Computed values

[WC] tetragonal tungsten trioxide (space group P4/ncc, tetragonal) (remark: doubtful: the cell's symmetry or starting geometry may have kept it from a lower structure): electron band mass = 0.22 mₑ [measured: WO3 (P21/c): electron mass = 0.9 m_e (298 K, approximate value)]
[SevenNet-0 (machine-learned potential)] cesium hexafluoroiodate(V) (CsIF6) (space group R-3m, rhombohedral): atomic volume = 24 Å3/atom
[DFT (PBEsol)] Hg3ZnSTe3 (space group R3m, rhombohedral): compression modulus = 46 GPa
[DFT (PBEsol)] Ni2CuIn2 (space group P3m1, trigonal): ΔE_f = -0.1 eV per atom
[PET-OMat-S (machine-learned potential)] Nb3SbC (space group Cmcm, orthorhombic): atomic volume = 17 Å3/atom
[DFT (PBEsol)] BeZnTe2 (space group P-4m2), +1.5% biaxial strain in the (001) plane, other dimensions held: total (electronic + ionic) dielectric constant = 10
[MACE-MPA-0 (machine-learned potential)] Co2AlSi2 (space group P-3m1): elastic stiffness c44 = 72.15 GPa, Poisson's ratio (Hill) = 0.285, isotropic aggregate V_P = 7.583 km s⁻¹, polycrystalline transverse sound velocity = 4.156 km s⁻¹, Debye temperature (elastic) = 595.8 K
[SevenNet-l3i5 (machine-learned potential)] SrTaNO2 (space group P4mm): lowest optical-branch frequency at the BZ center (negative for an imaginary mode) = 94.36 cm-1
[PET-OMat-S (machine-learned potential)] HfV3O8 (space group C2/m, monoclinic): atomic volume = 11 Å3/atom
[OFR2] SnSeTe (space group C2/m, monoclinic), +0.5% biaxial strain parallel to (100) (remark: doubtful: the average over energy may be far from the value at the Fermi level itself, and can even change the other way): N(E) within ~0.2 eV of E_F = 0.423 states/eV per atom
[DFT (PBEsol)] TiV5W2 (space group I4/mmm, tetragonal): atomic volume = 14 Å3/atom
[DFT (PBEsol)] RbNiO6I (space group P312, trigonal), under 4.5 GPa pressure: median energy of optical transitions = 3.715 eV
[PET-MAD-S 1.6 (machine-learned potential)] Bi2O2Se (space group I4/mmm), -1.5% uniaxial strain along [100]: atomic volume = 18 Å3/atom [measured: unstrained Bi2O2Se (I4/mmm): volume = 18.49 Å³/atom (diffraction)]
[DFT-LDA] IrCu6 (space group R-3m, rhombohedral): ΔE_f = 0.1 eV per atom
[PET-OMAD-S (machine-learned potential)] Cu4AgAl5 (space group P4/mmm), -1.2% uniaxial strain along [110]: atomic volume = 14 Å3/atom
[PET-OMat-S (machine-learned potential)] Pb2NiO3F (space group P4/nmm): lowest optical-branch frequency at the BZ center (negative for an imaginary mode) = -97.22 cm-1
[DFT (PBEsol)] Ru3Ni2 (space group R-3m, rhombohedral), at the lattice parameters of Co3Ni2: N(E) within ~0.2 eV of E_F = 1.225 states/eV per atom, spin polarization near E_F = -5.98 %, maximum atom-resolved spin moment = 0.106 Bohr magnetons
[vdW-DF-cx] KNaLiCu3P2 (space group R3m, rhombohedral): theoretical E_gap = 0.4 eV
[HSEsol] BaMnAs (space group P4/nmm), at 4.5 GPa (remark: doubtful: it relaxed to a cell whose proportions differ from the given one's by over 8%): N(E) within ~0.2 eV of E_F = 0.390 states/eV per atom, spin polarization near E_F = -82.83 %, elastic stiffness c11 = 105.6 GPa, elastic stiffness c12 = 23.86 GPa, elastic stiffness c13 = 32.31 GPa, elastic stiffness c33 = 83.00 GPa
[DFT (PBEsol)] L12 titanium trialuminide, uniaxially strained by -2% along [110]: atomic volume = 15 Å3/atom
[HISS] ε-cobalt (space group P4132, cubic), under biaxial strain of -3.6% in the (001) plane, other dimensions fixed: net magnetic moment μ = 1.8 Bohr magnetons per atom [measured: unstrained Co (hexagonal, P63/mmc): saturation moment per atom = 1.715 μB (near 0 K)]
[DFT (PBEsol)] Sc2IrCo (space group P4/mmm): lowest optical-branch frequency at the BZ center (negative for an imaginary mode) = 130.1 cm-1
[DFT (r2SCAN)] Zn3S2Se (space group P63mc), at 6 GPa: theoretical E_gap = 2.5 eV
[DFT (r2SCAN)] KIn2TiCl6 (space group R3, rhombohedral), ε = -3% along [1-100], all other strain components zero: N(E) within ~0.2 eV of E_F = 0.484 states/eV per atom, spin polarization near E_F = 100 %, maximum atom-resolved spin moment = 0.912 Bohr magnetons